Computed values

| Crystal | Space group | System | Theory | Remark | Result | measured |
|---|---|---|---|---|---|---|
| K₂TlScBr₆ | Fm3̄m, no. 225 | under an applied pressure of 8 GPa | GGA-PBEsol | - | harmonic mean of the directional hole effective masses 0.377 mₑ | - |
| Cs₂TlFeF₆ | Fm3̄m, no. 225 | - | GGA-PBE | - | V/N 21 Å^3/atom | - |
| Cs₂ZnSnI₆ | P4/m, no. 83 | - | HSE06@PBE | - | calculated band-gap energy 0.9 eV | - |
| TaN (tantalum(III) nitride) | P6₃/mmc, no. 194 | - | WC | - | electronic density of states near the Fermi level (within about 0.2 eV) 0.173 states/eV per atom; average Fermi velocity 4.135 10⁵ m/s | - |
| AlB3N4 | Pmm2 | at 1 GPa | DFT-LDA | - | harmonic mean of the directional hole effective masses 1.156 mₑ | - |
| Ru₂PS₂Br | P2₁, no. 4 | under biaxial strain of +1.5% in the (001) plane | PET-MAD-S 1.6 (machine-learned potential) | - | E_strained − E_unstrained 7.999 meV per atom; avg. in-plane stress (+ = tension) 4.983 GPa | - |
| FePtNi₂ | F4̄3m, no. 216 | - | r2SCAN meta-GGA | doubtful | electronic density of states near the Fermi level (within about 0.2 eV) 2.210 states/eV per atom; average Fermi velocity 1.670 10⁵ m/s | - |
| Ti₈CN₇ | Cmmm, no. 65 | under biaxial strain of +3% in the (001) plane | rSCAN | - | calculated band-gap energy 0.0 eV | - |
| VNbC2 | P4/mmm | on the lattice of ZrNbC2 | PET-OMAD-S (machine-learned potential) | - | elastic stiffness c44 120.0 GPa; Poisson's ratio ν_H in the Hill approximation 0.215; aggregate compressional wave velocity V_P 7.016 km s⁻¹; aggregate shear-wave velocity V_S 4.227 km s⁻¹; θ_D from elastic constants 611.4 K | - |
| ordered SrZr₀.₅Ti₀.₅O₃ | P4/mmm, no. 123 | - | GGA-PBEsol | - | V/N 13 Å^3/atom | - |
| NiIBr | - | sheet, +2% biaxial strain in its plane | MACE-MPA-0+D3(BJ) (machine-learned potential) | - | E_strained − E_unstrained 5.329 meV per atom; mean normal membrane stress (tension positive) 0.982 N/m | - |
| La (lanthanum metal) | Im3̄m, no. 229 | - | CHGNet 0.3.0 (machine-learned potential) | - | V/N 37 Å^3/atom | La (Fm-3m): volume 37.13 Å³/atom (diffraction) |